olivine Cd2GeO4
functional: r2SCAN meta-GGA
volume: 13.8 Å³/atom
measured: volume 13.54 Å³/atom (diffraction)

B2Ni5Y in Immm, orthorhombic
functional: r2SCAN meta-GGA
density: 7.61 g/cm³
energy above competing phases: 19 meV/atom
cohesive energy: 5.40 eV/atom
states at Fermi level: 0.49 per eV per atom